Computed values

Crystal	Space group	System	Theory	Remark	Result	measured
Ag2HgS2Se2Sn	C2, monoclinic	(101) facet	DFT (r2SCAN)	on (101), next to S and Sn	H2 dissociation barrier starting from the gas-phase molecule at the r2SCAN level 0.609 eV; TS energy for H2 bond scission calculated with the r2SCAN meta-GGA 0.61 eV; r2SCAN dissociative adsorption energy of H2 (adjacent fragments) -0.35 eV	-
Bi4O7	P-1, triclinic	-	r2SCAN+rVV10	-	volume 15.4 Å³/atom	volume 15.47 Å³/atom (diffraction)
CuScS2	Pnma	-	DD-r2SCANH with spin-orbit coupling	-	offset of the lowest direct gap above the band gap computed with DD-r²SCANH 0.21 eV	-
CsTlF4	Pbcm	(102) surface	DFT (r2SCAN)	perhaps lowered by a distortion	surface formation energy 0.31 J/m²	-
ZnGaAsS	R3m	-	DFT (r2SCAN)	-	theoretical density 4.72 g/cc; energy above the lowest-energy combination of other phases 40 meV atom⁻¹; E_coh per atom 3.21 eV per atom	-
GeKNaO3	Pna2_1, orthorhombic	start: r²SCAN	GW (G0W0@r2SCAN)	-	calculated E_gap 6.33 eV	-
D024 Pd3Ti	-	-	DFT (r2SCAN)	-	magnetization M 0.00 μB per atom	-
Sc35AlSb18P18	P3m1	-	DFT (r2SCAN)	-	heat of formation -1.34 eV per atom	-
Li17O36RhTa18	P-3m1, trigonal	-	DFT (r2SCAN)	-	heat of formation -2.50 eV per atom	-
BaCu2O10PtSr2Y2	Cm, monoclinic	-	r2SCAN+rVV10	or more	maximum directional electron effective mass 50 m₀	-
Al6C3N2	R-3m, rhombohedral	-	r2SCANh	-	volume 11.1 Å³/atom	volume 11.08 Å³/atom (diffraction)
AgAl3As2Te2	P-4m2, tetragonal	-	hybrid DFT (HSE06)	-	hole Fermi surface complexity factor (HSE06) 2.2; HSE06 hole effective mass along the lightest direction 0.48 m₀; mh* in the heaviest direction (HSE06) 3.17 m₀; smallest HSE06 direct gap between the top two valence bands near the band edge 0.13 eV; assured hole Fermi surface complexity factor (HSE06) 0.9; assured hole density-of-states effective mass (HSE06) 0.58 m₀	-
Bi2SiZn	I-42d, tetragonal	(114) facet	DFT (r2SCAN)	-	surface formation energy 0.48 J/m²	-
Ga2Te3	Cc, monoclinic	-	a learned potential, on slabs that it relaxed and DFT didn't	-	area-weighted surface energy of the Wulff shape (MLIP-relaxed slabs, no DFT relaxation) 0.52 J/m²; area fraction of the dominant facet family in the Wulff shape (MLIP-relaxed slabs, no DFT relaxation) 19 %; flatness of the equilibrium crystal shape from slabs relaxed with a machine-learning potential rather than DFT 1.13; elongation of the Wulff polyhedron based on surface slabs relaxed by a machine-learned force field instead of DFT 1.08; sphericity of the equilibrium crystal shape from slabs relaxed with a machine-learning potential rather than DFT 0.95	-
Ce2Co12Si7	P-6, hexagonal	-	DFT (r2SCAN)	-	volume 12.6 Å³/atom	-
Nb21S8	I4/m, tetragonal	(310) facet	DFT (r2SCAN)	-	surface formation energy 1.80 J/m²	-
NaCl-type PTb	-	-	DFT (r2SCAN)	4f moments left out	magnetization M 0.00 μB per atom	-
Co16InSi15	Fm-3m, cubic	(111) facet	DFT (r2SCAN)	-	surface formation energy 1.32 J/m²	-
ζ-Mn2N	-	dilute-limit C incorporation	DFT (r2SCAN)	-	enthalpy of solution of C substituting for N -0.03 eV; solution energy of C on the N site at saturation 0.21 eV; change in supercell volume on replacing one nitrogen atom with carbon -0.8 Å³	-
BeHf4N2	Cmcm, orthorhombic	-	DFT (r2SCAN)	-	magnetization M 0.00 μB per atom	-
GeHf8Se32Te7	C2/m, monoclinic	-	DFT (LDA)	-	bulk modulus K 36 GPa	-
CdMg2Se2Te	Cmc2_1, orthorhombic	-	hybrid DFT (HSE06)	-	calculated minimum direct energy gap 2.76 eV; theoretical density 4.22 g/cc; energy above the lowest-energy combination of other phases 45 meV atom⁻¹	-
Mg5N4Zn	Pmmn, orthorhombic	Be_{i}	the study of a defect (r2SCAN, against HSE06's band edges)	-	ΔHf of the defect at EF = E_VBM + Eg/2 in its most favorable growth limit 0.65 eV; interstitial formation energy at mid-gap (elemental reference) -1.32 eV	-
rubidium-intercalated graphite (C8Rb)	-	-	DFT (r2SCAN)	-	shear modulus 73 GPa; Young's modulus E 178 GPa	-
Sr3SbBO3	P63/mmc	-	hybrid DFT (HSE06)	-	heat of formation -2.46 eV per atom	-
AgInS4Si	I-4, tetragonal	-	DFT (r2SCAN)	-	magnetization M 0.00 μB per atom	-
MnO4Tl3	P6_3, hexagonal	transition: Curie	HSE06 fit to orders	-	Curie temperature TC in the mean-field approximation (energy-mapping method, HSE06) 3 K; paramagnetic Curie temperature θp by energy-mapping analysis with HSE06 3 K	-
rhombohedral Fe17Y2	-	(10-11) facet	DFT (r2SCAN)	on (10−11), next to Fe and Y	kinetic barrier to dissociation of surface-bound N2 with the r2SCAN meta-GGA 1.10 eV; r2SCAN dissociative adsorption energy of N2 (adjacent fragments) -2.77 eV; TS energy for N2 bond scission calculated with the r2SCAN meta-GGA -0.102 eV	-
Ba3O7Sr4	R-3m, rhombohedral	-	hybrid DFT (HSE06)	-	calculated minimum direct energy gap 4.05 eV; calculated Eg^SOC 3.99 eV	-
BaO9Ti4	Pmmn, orthorhombic	-	hybrid DFT (HSE06)	-	calculated minimum direct energy gap 4.68 eV; calculated Eg^SOC 4.43 eV	band gap 3.7 eV
Mn2NbS6	C2/m	-	r2SCAN+U+rVV10	the magnetic order is undecided	site magnetic moment (max.) 3.69 μB; spontaneous magnetization 0.45 T; magnitude of the spin polarization at the Fermi level 70 %; energy change from FM to the most stable non-FM ordering 1 meV per magnetic atom	-
hexagonal MnSb	-	(21-30) facet	DFT (r2SCAN)	-	work function 4.47 eV	-